Simulation summary

GGA-PBEsol gives Ta2NiIrPt2Zn2 (space group C222) a ΔEf of -0.5 eV/atom.

HSE gives HfTiO (space group P3m1) (remark: without LO-TO splitting) a highest phonon wavenumber at q = 0 (without LO–TO splitting) of 457 1/cm.

optPBE-vdW gives NO2 (space group P-1) (under 2 GPa pressure) a lowest q = 0 optical phonon frequency ν_opt (minus sign if imaginary) of 94.97 1/cm.

HSE gives Ta4Cr (space group R-3m) a ΔEf of 0.2 eV/atom.

GGA-PBEsol predicts that Sr6S5Se (space group C2/m) (remark: doubtful) has a b-axis lattice constant of 12.75 Å.

optB88-vdW gives WO2 (space group C2/c) a mean density of states in a window of roughly ±0.2 eV centred on EF of 0.357 states/eV per atom.

PET-OMAD-S (machine-learned potential) predicts that CuIn2 (space group Fm-3m) has a shear modulus (VRH average) of 26.35 GPa, an aggregate Young's modulus Y (VRH) of 69.84 GPa, a stiffness matrix element C11 of 104.0 GPa, a stiffness matrix element C12 of 48.03 GPa, a stiffness matrix element C44 of 25.32 GPa and a polycrystalline Poisson's ratio ν (Hill average) of 0.325.

LDA predicts that MgAg2SiS4 (space group I-42m) (under 4 GPa pressure) has an atomic volume of 19 Å³/atom.

As measured, unstrained TiSe2 (P-3m1) has a volume of 21.60 Å³/atom (diffraction). rMS-RPBEl gives TiSe2 (space group Pbcn) ((001)-plane biaxial strain: -2.4%) an atomic volume of 22 Å³/atom.

PET-OMAD-S (machine-learned potential) gives B2Al4P5As (space group P3m1) an atomic volume of 18 Å³/atom.

HSE gives Hf3Rh6Zn2Ga (space group Immm) (under 5 GPa pressure) a computed E_gap of 0.0 eV.

GGA-PBEsol predicts that MgIr3 (space group Imm2) ((001)-plane biaxial strain: -2.25%) has a computed E_gap of 0.0 eV.

GGA-PBEsol predicts that PtAuAg2 (space group P-6m2) (remark: without LO-TO splitting) has a highest phonon wavenumber at q = 0 (without LO–TO splitting) of 183 1/cm.

LDA predicts that KRbO (space group P4/nmm) has a computed E_gap of 1.3 eV.

HSE predicts that NaGdSe2 (space group R-3m) ((0001)-plane biaxial strain: -0.8%) has a lowest q = 0 optical phonon frequency ν_opt (minus sign if imaginary) of 106.8 1/cm.

evGW0@r2SCAN gives Ba2LaRuO6 (space group R-3) ((0001)-plane biaxial strain: -0.75%) (remark: not the ground state) a computed E_gap of 2.1 eV.

WC gives Be5Ti (space group P6/mmm) (with the lattice vectors of Be5Hf) a mean density of states in a window of roughly ±0.2 eV centred on EF of 0.343 states/eV per atom.

GGA-PBEsol predicts that Ag3Bi (space group Pmmn) (with the lattice vectors of Ag3Sb) has a lowest q = 0 optical phonon frequency ν_opt (minus sign if imaginary) of 55.02 1/cm.

HSE gives Ag2CuMg (space group Pmm2) (remark: without LO-TO splitting) a highest phonon wavenumber at q = 0 (without LO–TO splitting) of 248 1/cm.

r²SCAN predicts that ZrCrGe (space group I4/mmm) (remark: doubtful: the cells may be in different spin or electronic states, so their differences needn't come from the stated change) has an a-axis length of 3.755 Å, a length of lattice vector c of 13.85 Å, a density ρ of 7.343 g/cc, a mean nearest-neighbour distance of 2.606 Å and a mean Cr–neighbor distance (8 nearest neighbors) of 2.602 Å.

GGA-PBEsol gives BaMgSbH (space group P3m1) an atomic volume of 24 Å³/atom.

r²SCAN predicts that Ca2FeCo3Si2P2 (space group C2) (+2.4% biaxial strain in the (001) plane) has a computed E_gap of 0.0 eV.

LDA gives Au3AlGa2O6 (space group C2/m) a computed E_gap of 0.3 eV.

HSE gives Zr2Ir2BiSb (space group P-4m2) a computed E_gap of 1.7 eV.

GGA-PBEsol predicts that Ba3P2O2Se6 (space group P-3m1) has a lowest q = 0 optical phonon frequency ν_opt (minus sign if imaginary) of -36.73 1/cm.

WC gives SnPtO4 (space group Fdd2) an E_mix (ref. PtO2 and SnO2, both Pnnm) of 31.39 meV atom⁻¹.

HSE06+D3(BJ) gives C6N6O3 (space group P63/m) (remark: without LO-TO splitting) a highest phonon wavenumber at q = 0 (without LO–TO splitting) of 2332 1/cm.

LDA gives AuBiS2 (space group R-3m) (remark: without LO-TO splitting) a highest phonon wavenumber at q = 0 (without LO–TO splitting) of 407 1/cm.

MACE-MPA-0+D3(BJ) (machine-learned potential) predicts that antiperovskite Sr3SnO (space group Pm-3m) (+1.6% uniaxial strain along [001], other dimensions held) (remark: without LO-TO splitting) has a highest phonon wavenumber at q = 0 (without LO–TO splitting) of 234 1/cm.

PET-OMAD-S (machine-learned potential) predicts that LaScZn2 (space group Fm-3m) has a shear modulus (VRH average) of 19.68 GPa, an aggregate Young's modulus Y (VRH) of 53.26 GPa, a stiffness matrix element C11 of 72.55 GPa, a stiffness matrix element C12 of 54.66 GPa, a stiffness matrix element C44 of 33.10 GPa and a polycrystalline Poisson's ratio ν (Hill average) of 0.354.

MS-PBEl predicts that Pd5AgSi (space group P4/mmm) has an atomic volume of 15 Å³/atom.

OFR2 predicts that Ga2AlPSb2 (space group I-4m2) has an atomic volume of 26 Å³/atom.